Relaxed structures from a DFT study of GaSb (F-43m) with Se on 6.25% of the Sb sites (1.1×10²¹ cm⁻³); periodic array of neutral dopants, at the undoped r2SCAN+rVV10 lattice

They can include metastable forms, forms that only their symmetry keeps from distorting, and reference structures, such as a clean host or a free molecule. Many lattices were held, and may come from another functional.

A doped cell (Ga16Sb15Se), relaxed in r2SCAN on the undoped crystal's lattice:
{"group": "I-43m", "cell": {"a": 12.209}, "sites": [["Ga", "8c", 0.1232, 0.1232, 0.8768], ["Ga", "24g", 0.1245, 0.3743, 0.6257], ["Sb", "6b", 0, 0, 0.5], ["Sb", "24g", 0.0013, 0.2488, 0.2488], ["Se", "2a", 0, 0, 0]]}
